## Ga3ScO6 (space group R32, rhombohedral)
MACE-MPA-0+D3(BJ) (machine-learned potential) results
volume per atom: 10.3 Å³/atom

## CaPbTe2 (space group P4/mmm, tetragonal), (001) in-plane biaxial strain of +0.8%
PBE results
a: 4.630 Å
length of lattice vector c: 6.476 Å
density ρ: 6.009 g/cc
mean distance to the closest neighbouring atom: 3.238 Å
minimum first-shell coordination distance d_min of Pb: 3.238 Å
longest Pb bond length in the first coordination shell: 3.274 Å

## MoW4Ge3Si7 (space group Cm)
PET-OMat-S (machine-learned potential) results
isotropic shear modulus μ (Hill approximation): 145.8 GPa
Young's modulus (Voigt–Reuss–Hill average): 350.8 GPa

## MnNi7O12 (space group Im-3, cubic)
PBE+U results
volume per atom: 9.6 Å³/atom

## ZrMg (space group Pm-3m, cubic)
PBE results
volume per atom: 21.8 Å³/atom

## VW2Ge3Si3 (space group I4mm, tetragonal)
PET-OMat-S (machine-learned potential) results
remark: without LO-TO splitting
highest optical phonon frequency at Γ: 389 cm⁻¹

## Ni
revTPSS results
θ_D from the mean sound velocity: 532.0 K
experimental value: Debye temperature = 440 K (calorimetric)

## OsSnO (space group Pmn21, orthorhombic)
PBE results
remark: doubtful: it relaxed to a cell whose proportions differ from the given one's by over 8%
volume per atom: 17.0 Å³/atom

## Sr2MnGe3 (space group Pnnm, orthorhombic)
PBE results
a: 11.50 Å
b lattice parameter: 11.52 Å
length of lattice vector c: 4.447 Å

## tetragonal HfO2, +2.25% (001) biaxial strain, out-of-plane dimension fixed
PBE results
remark: without LO-TO splitting
highest optical phonon frequency at Γ: 610 cm⁻¹
experimental value: unstrained HfO2 (P21/c): highest zone-centre phonon = 773 cm⁻¹ (Raman scattering)

## CdGa2O4 spinel, (001) in-plane biaxial strain of +1%
PBEsol results
frequency of the lowest Γ-point optical mode (negative values denote imaginary frequencies): 125.9 cm⁻¹
mean electronic dielectric constant ε_∞: 4.622
directionally averaged long-wavelength refractive index: 2.150

## BiSbSeTe2, free-standing 2D crystal
PBEsol results
remark: doubtful
electron affinity (EA): 4.56 eV

## Zn4S3Se (space group P3m1), at 3 GPa
PET-OMat-S (machine-learned potential) results
volume per atom: 20.2 Å³/atom

## Sn2Pb3Ge5 (space group I-4m2, tetragonal)
LAK results
E_f: 0.15 eV atom⁻¹

## NbSi7C8 (space group Cm)
r2SCAN results
E_f: -0.19 eV atom⁻¹

## Bi4P3Cl3 (space group C2/m, monoclinic), (001) in-plane biaxial strain of -0.75%
PBE+D3(BJ) results
longest P bond length in the first coordination shell: 2.862 Å
out-of-plane strain normal to (001): 0.749 %

## ErNbO4 (space group I-4m2)
PBEsol results
E_f: -3.02 eV atom⁻¹

## ordered In0.5Sc0.5N (space group C2/m, monoclinic)
PET-MAD-S 1.6+D3(BJ) (machine-learned potential) results
frequency of the lowest Γ-point optical mode (negative values denote imaginary frequencies): 133.8 cm⁻¹

## Al5N2PAs2 (space group R3m, rhombohedral), -2.4% axial strain in the [0001] direction
PBE results
avg. transverse strain ε_T: 0.700 %

## Fe2Co3Ni (space group Cm)
SevenNet-0 (machine-learned potential) results
remark: without LO-TO splitting
highest optical phonon frequency at Γ: 255 cm⁻¹

## L10 MnGa (space group P4/mmm), +1.5% biaxial strain in the (001) plane
LDA results
magnetization M: 1.26 Bohr magnetons per atom

## Ag3Al5 (space group Amm2, orthorhombic), +1.5% axial strain in the [001] direction
PET-OMat-S (machine-learned potential) results
volume per atom: 16.9 Å³/atom

## antifluorite Mg2Ge
HSEsol results
theoretical direct band gap: 1.698 eV
experimental value: smallest direct gap = 1.64 eV

## TiWO5 (space group Cc, monoclinic)
PBE results
volume per atom: 11.8 Å³/atom

## Ba2LaCu3O7 (space group Pmmm)
PBEsol results
a: 3.870 Å
b lattice parameter: 3.916 Å
length of lattice vector c: 11.67 Å
density ρ: 6.726 g/cc
mean distance to the closest neighbouring atom: 2.100 Å
minimum first-shell coordination distance d_min of Cu: 1.852 Å
experimental value: a = 3.923, c = 11.782 Å (La-123 structure, X-ray diffraction, on the paper's own axes)

## Ti2HgN2 (space group P4mm), at 10 GPa
PBEsol results
volume per atom: 14.6 Å³/atom

## perovskite YCrO3, sheared by +2.4% between the [100] and [001] axes
PBEsol results
remark: not the ground state
magnetization M: 0.60 Bohr magnetons per atom

## AgInV2O6 (space group P4/mmm, tetragonal), pressure: 4 GPa
PBE results
theoretical E_gap: 0.00 eV

## MgAgZnSb (space group F-43m)
SevenNet-l3i5 (machine-learned potential) results
frequency of the lowest Γ-point optical mode (negative values denote imaginary frequencies): 53.13 cm⁻¹

## Al3PAsSb (space group P3m1, trigonal), sheared by +0.75% between the [0001] and [11-20] axes
r2SCAN results
mean distance to the closest neighbouring atom: 2.453 Å
minimum first-shell coordination distance d_min of Al: 2.370 Å
longest Al bond length in the first coordination shell: 2.658 Å

## Ge2As2Te5 (space group P-3m1, trigonal)
rev-vdW-DF2 results
direction-averaged hole mass m_h (harmonic mean): 0.078 mₑ

## La2YLuO6 (space group Pm, monoclinic), -3.6% axial strain in the [010] direction
PBE results
theoretical direct band gap: 4.067 eV